BLYP predicts that CsF₆HPt (space group #5) has a calculated maximum bandgap in the neighbourhood of the Fermi energy of 2.197 eV and a calculated ε(lowest unoccupied) − ε(highest occupied) of 2.197 eV. HISS gives a 2D form of GaS₂ (space group #2) (3 layers) a me* of 0.34 m0. hybrid DFT (HSE06) gives a neutral Au vacancy in RuAuZn2 (space group P4/mmm) (32-atom cell) an electronic DOS in a window of about ±0.4 eV centered on the Fermi energy of 0.305 states/eV per atom. HSE12 predicts that Ru-site Pt (site 1 of 2) in HfRu₄Zr₅ (space group #123) (25% Pt) has an electronic DOS in a window of about ±0.4 eV centered on the Fermi energy of 0.437 states/eV per atom. DFT-PBEsol predicts that the (11-20) surface of Nb4InC2Bi (space group P-6m2) (4.9 Å film) has an electronic DOS in a window of about ±0.2 eV centered on the Fermi energy of 0.653 states/eV per atom. PET-OMat-S (machine-learned potential) gives La4Sc (space group I4/mmm) an elastic stiffness coefficient c44 of 19.71 GPa, a Poisson's ratio (Hill) of 0.253, a polycrystalline P-wave velocity of 2.786 km s⁻¹, a speed of sound (shear waves, polycrystal) of 1.602 km s⁻¹ and a Debye characteristic temperature from elastic data of 162.9 K. HISS+SOC predicts that the (100) surface of BaAgBi (space group P4/nmm) (10.0 Å film) has an electron affinity χ of 2.79 eV. r2SCAN+SOC predicts that a neutral In-on-Te antisite in AgCuIn2Se2Te2 (space group C2) (32-atom cell, from the pure elements) (remark: doubtful: it includes the strain energy of another functional's geometry) has a defect formation enthalpy ΔHf of 1.60 eV. BEEF-vdW predicts that a neutral N interstitial in Sc4Rh3Cu (space group P4/mmm) (32-atom cell, from the pure elements) (remark: doubtful: it includes the strain energy of another functional's geometry) has a defect formation enthalpy ΔHf of -1.55 eV. DFT-PBEsol gives Li substituting for Zn in Y5Zn2Bi (space group I4/mcm) (1 in 8) a substitution energy of 1.27 eV. DFT (r2SCAN) gives neutral antisite Ta on the Sb sublattice in Sb₂TaTi₅ (space group #115) (32-atom cell) a mean outward NN displacement Δr around the defect of -0.063 Å and a maximum host-atom displacement of 0.101 Å. PET-OMAD-S+D3(BJ) (machine-learned potential) predicts that Ga₂MgN₈P₂Zn₃ (space group #1) has a speed of sound (shear waves, polycrystal) of 4.230 km s⁻¹ and a Debye characteristic temperature from elastic data of 641.3 K. hybrid DFT (HSE06) predicts that a (001) slab of AlO₄Sr₂ (space group #139) (18.7 Å film) has a work function of 4.66 eV. r2SCAN+D4 predicts that the (010) surface of SrZn2Al5 (space group Immm) (14.6 Å film) has an electronic DOS in a window of about ±0.2 eV centered on the Fermi energy of 0.348 states/eV per atom. MACE-MPA-0 (machine-learned potential) gives Ag₅Cu₃ (space group #107) (remark: without LO-TO splitting) an ω_max(Γ) of 182 cm⁻¹. PET-MAD-S 1.6+D3(BJ) (machine-learned potential) predicts that orange HgI₂ (space group #141) has a mean atomic volume of 40.2 Å³ per atom. As measured, it has a volume of 39.67 Å³/atom (200 K, diffraction). hybrid DFT (HSE06) gives Ga-site Pb (site 4 of 4) in Al₂AsGa₂Sb₃ (space group #6) (1 in 8) (remark: doubtful: it includes the strain energy of another functional's geometry) a substitution energy of 1.66 eV. hybrid DFT (HSE06) predicts that the (101) surface of Rh2PdSi2 (space group P4/mbm) (10.3 Å film) (remark: doubtful: it includes the strain energy of another functional's geometry) has a surface energy γ of 1.94 J/m². DFT-PBEsol predicts that neutral antisite Mg on the Ti sublattice in MgPt₂Ti₂ (space group #127) (30-atom cell, from the pure elements) has a defect formation enthalpy ΔHf of 0.58 eV. rVV10 gives Se-site P (next to 2 Ta and 1 W) in S₃SeTaW (space group #1) (1 in 4) an electronic DOS in a window of about ±0.4 eV centered on the Fermi energy of 0.507 states/eV per atom. BEEF-vdW predicts that In-site Mg (next to 1 As and 3 Sb) in AlAsInSb (space group #156) (1 in 8) has a substitution energy of -0.36 eV. DFT (r2SCAN) gives Pb substituting for Sn (next to 1 Ge, 1 Si and 2 Sn) in Sn3Ge5Si6 (space group P1) (1 in 6) a unit-cell parameter a of 4.058 Å, a b of 7.052 Å, a c of 12.25 Å, an average bond length at the dopant site (4 nearest neighbors) of 2.710 Å and a relative change in mean atomic volume of 0.486 %. DFT-PBEsol predicts that a neutral W vacancy defect (next to 8 W) in MoW₃ (space group #225) (32-atom cell, Mo-rich) (remark: doubtful) has a defect formation enthalpy ΔHf of 3.31 eV. DFT (r2SCAN) gives the (11-20) surface of SrPb2Te3 (space group P-3m1) (11.5 Å film) a surface energy γ of 0.47 J/m².